{"compound": "TaSe2H", "space_group": "R3m", "system": "sheet, 3 layers", "method": "r²SCAN+D3(BJ)", "theoretical band gap [eV]": 2.0}
{"compound": "erbium manganite", "space_group": "Pnma", "method": "HSE12s", "theoretical band gap [eV]": 0.9, "measured": "ErMnO3 (hexagonal, P63cm): band gap 1.6 eV (approximate value)"}
{"compound": "gallium orthoniobate", "space_group": "P2/c", "method": "EV93", "theoretical band gap [eV]": 3.4}
{"compound": "Ti2NAs", "space_group": "R3m", "system": "(11-20) surface plane, d_slab = 6.3 Å", "method": "r²SCAN", "theoretical band gap [eV]": 0.0}
{"compound": "HfV3In2C2", "space_group": "P3m1", "method": "HISS", "theoretical band gap [eV]": 0.0}
{"compound": "Sr3CoC3PN2", "space_group": "Pm", "method": "evGW0@PBEsol", "theoretical band gap [eV]": 1.6}
{"compound": "MnAuAg", "space_group": "I4mm", "system": "(110) surface plane, d_slab = 9.4 Å", "method": "HSE06", "theoretical band gap [eV]": 0.0}
{"compound": "L12 Pd3Sn", "system": "(311) surface plane, d_slab = 7.2 Å", "method": "HSE06", "theoretical band gap [eV]": 0.0}
{"compound": "TiCoAl2", "space_group": "R-3m", "method": "r²SCAN+rVV10", "theoretical band gap [eV]": 0.0}
{"compound": "Ca8Y", "space_group": "I4/mmm", "method": "PBEsol", "theoretical band gap [eV]": 0.0}
{"compound": "LiAg2VS3Se", "space_group": "Cm", "method": "HSEsol", "theoretical band gap [eV]": 1.5}
{"compound": "rubidium aluminate", "space_group": "I-42d", "system": "(110) surface plane, d_slab = 15.8 Å", "method": "WC", "theoretical band gap [eV]": 3.1}
{"compound": "ScAu2AgGa2", "space_group": "P-3m1", "system": "(11-20) surface plane, d_slab = 6.7 Å", "method": "HSE06", "theoretical band gap [eV]": 0.0}
{"compound": "HfCoSi2", "space_group": "Cmcm", "method": "HSEsol", "theoretical band gap [eV]": 0.0}
{"compound": "corundum-type V2O3", "space_group": "R-3c", "system": "(10-11) surface, 6.0 Å film", "method": "HSE12", "theoretical band gap [eV]": 1.7, "measured": "bulk V2O3 (C2/c): band gap 0.6 eV (at an unstated temperature)"}
{"compound": "NaCN", "space_group": "Pnma", "method": "v2-sregTM", "theoretical band gap [eV]": 5.9}
{"compound": "SrNiSi3", "space_group": "I4mm", "system": "(100) surface plane, d_slab = 8.3 Å", "method": "HSE06", "theoretical band gap [eV]": 0.0}
{"compound": "La3CoAl3Si2", "system": "(10-10)-oriented slab, thickness: approx. 12 Å, indexing: ordered cell", "method": "HSE06", "theoretical band gap [eV]": 0.0}
{"compound": "TiCo5", "space_group": "Cmmm", "system": "(100) surface plane, d_slab = 7.0 Å", "method": "LDA", "remark": "doubtful", "theoretical band gap [eV]": 0.0}
{"compound": "Pb4SnSe5", "space_group": "C2/m", "system": "(110) surface, 8.1 Å film", "method": "r²SCAN", "theoretical band gap [eV]": 1.3}
{"compound": "CN", "system": "(010)-oriented slab, ~11 Å thick, outermost C replaced by Si", "method": "PBEsol+SOC", "theoretical band gap [eV]": 0.0}
{"compound": "AgCu4", "space_group": "I4/mmm", "method": "GAM", "theoretical band gap [eV]": 0.0}
{"compound": "Co3Ga2Ge2", "space_group": "Immm", "method": "optB88-vdW", "theoretical band gap [eV]": 0.0}
{"compound": "PtPdSi2", "space_group": "P21/m", "system": "(010) surface plane, d_slab = 5.3 Å", "method": "r²SCAN", "theoretical band gap [eV]": 0.0}
{"compound": "elemental barium", "system": "(0001)-oriented slab, ~14 Å thick, outermost Ba replaced by Eu", "method": "LDA+U", "theoretical band gap [eV]": 0.0}
{"compound": "CePtSi", "space_group": "I41md", "method": "PBEsol", "theoretical band gap [eV]": 0.0, "measured": "band gap 0 eV (a metal, no gap)"}
{"compound": "V3Ru", "space_group": "Cmcm", "system": "(001) surface plane, d_slab = 4.2 Å", "method": "HSE03", "theoretical band gap [eV]": 0.0}
{"compound": "Pb3Sn2Se2Te3", "space_group": "C2/m", "system": "(100) surface plane, d_slab = 12.8 Å", "method": "MVS", "theoretical band gap [eV]": 0.6}
{"compound": "LaAlGe2", "space_group": "P-3m1", "method": "PBEsol+SOC", "theoretical band gap [eV]": 0.0}
{"compound": "RbMo3Se3", "space_group": "P63/m", "system": "(10-10) surface, 8.0 Å film", "method": "PBEsol", "theoretical band gap [eV]": 0.0}
{"compound": "cobalt metal", "system": "(0001)-oriented slab, ~10 Å thick", "method": "HSE06", "theoretical band gap [eV]": 0.0}
{"compound": "V2ZrCrN4", "space_group": "Pmmm", "method": "HISS", "theoretical band gap [eV]": 0.0}